{"formula": "In₅P₃As₂", "sg": "Cm, no. 8", "xc": "HSE06", "computed minimum vertical band gap [eV]": 0.924, "observed": "In5P3As2 (alloy, F-43m): band gap = 0.93 eV (film, 4 K, photoluminescence)"}
{"formula": "rhombohedral KNbO₃", "sg": "R3m, no. 160", "case": "ε_biax = +1.6% in the (0001) plane", "xc": "WC", "computed minimum vertical band gap [eV]": 3.452}
{"formula": "SbNbC₂", "case": "2D form", "xc": "PBE+SOC", "computed minimum vertical band gap [eV]": 1.588}
{"formula": "Cd₂SeTe", "sg": "P3m1, no. 156", "xc": "PBE+rVV10L", "remark": "doubtful: the gap is so narrow that the bands may be crossed or inverted", "computed minimum vertical band gap [eV]": 0.137}
{"formula": "Na₃InF₆", "sg": "Fm3̄m, no. 225", "xc": "HSE06@PBE", "computed minimum vertical band gap [eV]": 6.998}
{"formula": "YLuTa₂O₈", "sg": "C2, no. 5", "case": "uniaxial strain ε = +1% along [010]", "xc": "PBE0@PBE", "computed minimum vertical band gap [eV]": 6.892}
{"formula": "Zr₃Hf₃N₈", "sg": "R3̄m, no. 166", "xc": "HSE06@PBE", "computed minimum vertical band gap [eV]": 2.044}
{"formula": "cubic K₂SnCl₆", "sg": "Fm3̄m, no. 225", "xc": "HSE06@PBE", "computed minimum vertical band gap [eV]": 3.732}
{"formula": "GaAlO₃", "sg": "R3c, no. 161", "xc": "PBE", "computed minimum vertical band gap [eV]": 4.071, "observed": "GaAlO3 (alloy, R-3c): band gap = 6.45 eV (film, XPS energy-loss onset)"}
{"formula": "PbSnBr₂I₂", "sg": "Pm, no. 6", "xc": "HSE06@PBE", "computed minimum vertical band gap [eV]": 2.438}
{"formula": "monoclinic InSe", "sg": "C2/m, no. 12", "case": "under 1.5 GPa", "xc": "PBE+D3(BJ)", "remark": "doubtful: the gap is so narrow that the bands may be crossed or inverted", "computed minimum vertical band gap [eV]": 0.956, "observed": "InSe (layered) at ambient pressure: smallest direct gap = 1.42 eV (optical)"}
{"formula": "Y₃GaN₄", "sg": "P3m1, no. 156", "xc": "GW (G0W0 from PBE)", "computed minimum vertical band gap [eV]": 1.853}
{"formula": "Pb2SbBr", "sg": "P3m1", "case": "-0.75% biaxial strain in the (0001) plane", "xc": "r2SCAN", "computed minimum vertical band gap [eV]": 0.789}
{"formula": "Sr₂TiSnO₆", "sg": "Fm3̄m, no. 225", "case": "ε_biax = -1% in the (001) plane", "xc": "revTPSS", "computed minimum vertical band gap [eV]": 3.343}
{"formula": "CsLuSn₂O₆", "sg": "Amm2, no. 38", "case": "under 1.5 GPa", "xc": "B3LYP", "computed minimum vertical band gap [eV]": 3.489}
{"formula": "LiInO2", "sg": "P41212", "xc": "HSE06@PBE", "computed minimum vertical band gap [eV]": 3.196}
{"formula": "zinc-blende AlP", "sg": "F4̄3m, no. 216", "xc": "PBE0", "computed minimum vertical band gap [eV]": 5.116, "observed": "smallest direct gap = 3.6 eV (cubic, 4.2 K, at Γ point)"}
{"formula": "CaRh2O4", "sg": "Fd-3m", "case": "+4.5% uniaxial strain along [111], other dimensions held", "xc": "optB88-vdW", "computed minimum vertical band gap [eV]": 1.224}
{"formula": "PtZrTiS6", "case": "sheet, +3% biaxial strain in its plane", "xc": "RPBE", "computed minimum vertical band gap [eV]": 1.291}
{"formula": "Cs₃AlO₃", "sg": "P2₁/c, no. 14", "xc": "HSE06@PBE", "computed minimum vertical band gap [eV]": 4.177}
{"formula": "eskolaite (Cr₂O₃)", "xc": "r2SCAN", "computed minimum vertical band gap [eV]": 2.541, "observed": "Cr2O3 (corundum, R-3c): smallest direct gap = 3.2 eV (film, 300 K, UV-Vis-IR absorption)"}
{"formula": "NaLiNb2O6", "sg": "R3", "case": "-1.2% biaxial strain in the (0001) plane", "xc": "HSE06@PBE", "computed minimum vertical band gap [eV]": 5.151}
{"formula": "InGaSc2N4", "sg": "I-4", "case": "at 10 GPa", "xc": "PBEsol", "computed minimum vertical band gap [eV]": 2.952}
{"formula": "KLaTi2O6", "sg": "P4/mmm", "case": "+1.2% shear strain between [100] and [001]", "xc": "PBE0", "computed minimum vertical band gap [eV]": 4.290}